* monoclinic Ni8GeSi7 (Pm, no. 6), (100) in-plane biaxial strain of +3%: DFT-r2SCAN volume 12.4 Å³ per atom
* tetragonal CaSrSn2O6 (calcium strontium tin oxide) (P4/mmm, no. 123): DFT-PBE volume 13.6 Å³ per atom
* tetragonal KLaTa2O6 (potassium lanthanum tantalum oxide) (P4/mmm, no. 123): SevenNet-l3i5 (machine-learned potential) volume 13.4 Å³ per atom
* bcc columbium: GFN1-xTB (tight binding) volume 19.1 Å³ per atom [measured: volume = 18.56 Å³/atom (diffraction)]
* tetragonal Cd2RbAsSe (I-4m2, no. 119): DFT-PBE volume 35.1 Å³ per atom
* tetragonal HfRuPtSi2 (hafnium ruthenium platinum silicide) (I-4m2, no. 119): DFT-PBEsol volume 15.2 Å³ per atom
* monoclinic Mg2CdHgTe4 (magnesium cadmium mercury telluride) (Cm, no. 8), (010) in-plane biaxial strain of +1%: PET-OMat-S (machine-learned potential) volume 35.9 Å³ per atom
* trigonal Al2GaPAs2 (P3m1, no. 156), (0001) in-plane biaxial strain of -1.2%: GFN1-xTB (tight binding) volume 21.7 Å³ per atom
* trigonal intermetallic Ru2Ir5Co5 (P3m1, no. 156), (0001) in-plane biaxial strain of -2.25%: DFT-PBEsol volume 12.2 Å³ per atom
* tetragonal intermetallic MnFePd3Ni3 (P4mm, no. 99), (001) in-plane biaxial strain of -1%: DFT-PBEsol volume 12.4 Å³ per atom
* monoclinic Hf3CN2 (P2_1/m, no. 11): DFT-r2SCAN volume 11.8 Å³ per atom
* rhombohedral Ge2SSe (R-3m, no. 166): rev-vdW-DF2 volume 21.8 Å³ per atom
* hexagonal W2Mn3Si (tungsten manganese silicide) (P6_3/mmc, no. 194), ferromagnetic: DFT-PBEsol volume 12.4 Å³ per atom
* rutile NiF2 (P42/mnm): PET-OMat-S (machine-learned potential) volume 11.5 Å³ per atom [measured: volume = 11.11 Å³/atom (diffraction)]
* 2H-stannic sulfide (P-3m1, no. 164), (0001) in-plane biaxial strain of -0.8%: MACE-MPA-0+D3(BJ) (machine-learned potential) volume 22.0 Å³ per atom
* spinel Rh2MgO4: DFT-PBE volume 11.4 Å³ per atom [measured: volume = 11.08 Å³/atom (diffraction)]
* rhombohedral intermetallic NiAg (R-3m, no. 166): SevenNet-l3i5 (machine-learned potential) volume 14.7 Å³ per atom
* hexagonal Y2SSe2 (P-6m2, no. 187): PET-OMat-S (machine-learned potential) volume 30.1 Å³ per atom
* rhombohedral zinc tin trioxide (R32, no. 155): SevenNet-0 (machine-learned potential) volume 11.9 Å³ per atom
* cubic intermetallic AuAgZn2 (Fm-3m, no. 225): DFT-PBEsol volume 15.2 Å³ per atom [measured: volume = 15.60 Å³/atom (diffraction)]
* trigonal SnPt2Te6 (tin platinum telluride) (P-3m1, no. 164), uniaxial [0001] strain of -0.8%: optB88-vdW volume 28.6 Å³ per atom
* Li2CdSiO4 (C2/m), -2.4% biaxial strain in the (001) plane: PET-OMAD-S (machine-learned potential) volume 9.3 Å³ per atom [measured: unstrained Li2CdSiO4 (Pnma): volume = 11.11 Å³/atom (diffraction)]
* ZrSi2O6 (C222), at 2 GPa: DFT-PBEsol volume 16.8 Å³ per atom
* HfPtSe4 (P2/m), -2.4% biaxial strain in the (100) plane: PBE+D3(BJ) volume 21.8 Å³ per atom
* rhombohedral Pb2BiTaO6 (lead bismuth tantalum oxide) (R-3, no. 148), uniaxial [11-20] strain of -2%: MACE-MPA-0 (machine-learned potential) volume 15.5 Å³ per atom
* orthorhombic Pb2SnTiO6 (lead tin titanium oxide) (Amm2, no. 38): WC volume 13.3 Å³ per atom
* trigonal WRuCN (P3m1, no. 156): DFT-PBEsol volume 10.0 Å³ per atom
* orthorhombic intermetallic MnFePtNi (Pmmm, no. 47): MACE-MPA-0 (machine-learned potential) volume 13.1 Å³ per atom
* rhombohedral Co3InPbS2 (cobalt indium lead sulfide) (R-3m, no. 166), (0001) in-plane biaxial strain of -4.5%: PET-OMat-S (machine-learned potential) volume 15.4 Å³ per atom
* TiSi2O6 (C2), -2% uniaxial strain along [010]: DFT-r2SCAN volume 14.1 Å³ per atom
* rhombohedral Al4PAs3 (R3m, no. 160), (0001) in-plane biaxial strain of -3%: DFT-PBEsol volume 21.3 Å³ per atom
* rhombohedral InGaS2 (indium gallium sulfide) (R3m, no. 160): MACE-MPA-0+D3(BJ) (machine-learned potential) volume 24.3 Å³ per atom